DFT results

rock-salt cadmium(II) sulfide [Fm-3m], +3% biaxial strain in the (001) plane
functional: DFT-PBEsol
E_strain: 14.42 meV/atom
average in-plane normal stress (+ tensile, − compressive): 3.835 GPa

Br6CsGe2K [Pm]
functional: DFT (LDA)
remark: doubtful
hole effective mass (harmonic mean over directions): 2.552 m_0

indium(III) antimonide-I, -2% uniaxial strain along [001]
functional: PET-OMat-S (machine-learned potential)
E_strain: 1.091 meV/atom
longitudinal stress in uniaxial tension (+) or compression (−): -0.490 GPa

NbO10TaV2 [P4]
functional: DFT-PBE
remark: doubtful: it includes the strain energy of another functional's geometry
ΔE_f: -2.56 eV atom⁻¹

ClCu3S3Te [R3m], +2% biaxial strain in the (0001) plane
functional: PET-OMAD-S (machine-learned potential)
volume: 19.9 Å³/atom
experimental value: unstrained ClCu3S3Te (R3m): volume = 20.25 Å³/atom (diffraction)

CuFeH6K2 [P4/mmm]
functional: AM05
magnetic moment: 0.17 μ_B/atom

NbS2Se2W [P3m1], +1% biaxial strain in the (0001) plane
functional: PBE+D3(BJ)
calculated band-gap energy: 0.00 eV

Cl4Cs3Rb [Cmmm], Cmmm order with 42% unlike pairs
functional: DFT-PBE
ΔE_f: -1.94 eV atom⁻¹

Bi2Sb2Se3Te3, two-dimensional (2D) nanosheet
functional: DFT-PBE
remark: doubtful
E_vac − E_CBM: 4.92 eV

CsI2Na [P-3m1]
functional: MACE-MPA-0 (machine-learned potential)
volume: 46.2 Å³/atom

hexagonal delafossite CuO2Sc, -1.6% biaxial strain in the (0001) plane
functional: DFT-PBE
unit-cell parameter a: 3.197 Å
cell parameter along the c axis: 11.56 Å
crystallographic density D_x: 4.559 g/cm3
average nearest-neighbor distance: 1.915 Å
min. Sc–1NN distance: 2.120 Å
maximum first-shell Sc–neighbour separation r_max: 2.120 Å
experimental value: unstrained CuO2Sc (P63/mmc): a = 3.215, c = 11.386 Å (290 K, diffraction)

gray tin (tin)
functional: DFT-PBE
remark: doubtful
DOS near E_F (about ±0.2 eV): 0.085 states/eV per atom

LiAgCrF6 [P-31c]
functional: PBE+U
magnetic moment: 0.22 μ_B/atom

BiCuIn [I4mm], on the lattice of CuInSn
functional: rev-vdW-DF2
average nearest-neighbor distance: 2.847 Å
mean Bi-site bond distance (CN = 13): 3.231 Å

Li3Mn3SbO8 [C2/m], +3.6% biaxial strain in the (001) plane
functional: DFT-PBEsol
maximum first-shell O–neighbour separation r_max: 2.463 Å
ε_⊥ (normal to the (001) plane): -1.803 %

Al3AsGa2P4 [Imm2]
functional: DFT-PBEsol
remark: doubtful
average electron effective mass: 0.37 m_0

GeSiSn [Cm], -0.8% biaxial strain in the (001) plane
functional: GFN1-xTB (tight binding)
E_strain: 1.069 meV/atom
average in-plane normal stress (+ tensile, − compressive): -0.822 GPa

rock-salt tantalum monocarbide [Fm-3m]
functional: revPBE
DOS near E_F (about ±0.2 eV): 0.314 states/eV per atom
avg. Fermi velocity v_F: 9.638 10⁵ m/s

AgNa4Tl3 [P-4m2]
functional: DFT-PBE
unit-cell parameter a: 5.281 Å
cell parameter along the c axis: 7.557 Å
crystallographic density D_x: 6.404 g/cm3
average nearest-neighbor distance: 3.218 Å

Co2NiSi6 [P-3m1]
functional: DFT-PBE
DOS near E_F (about ±0.2 eV): 0.222 states/eV per atom

In2Mg2O5 [P63/mmc], -2% biaxial strain in the (11-20) plane
functional: PET-MAD-S 1.6 (machine-learned potential)
E_strain: 5.437 meV/atom
average in-plane normal stress (+ tensile, − compressive): -3.311 GPa

Ge5N8Si [Pm], +1.5% uniaxial strain along [001], other dimensions held
functional: PBE+D2
calculated band-gap energy: 2.39 eV

fcc iron [Fm-3m]
functional: DFT-r2SCAN
remark: not the ground state
DOS near E_F (about ±0.2 eV): 0.790 states/eV per atom
avg. Fermi velocity v_F: 4.500 10⁵ m/s
electron spin polarization in an energy window around E_F: -66.85 %
largest atomic spin magnetic moment: 2.921 μB
experimental value: ordered moment = 0.7 μB (γ (fcc), for Fe, approximate, metastable γ-Fe at low temperature)

CSi6Sn [Cm]
functional: PET-OMat-S (machine-learned potential)
bulk modulus B: 90 GPa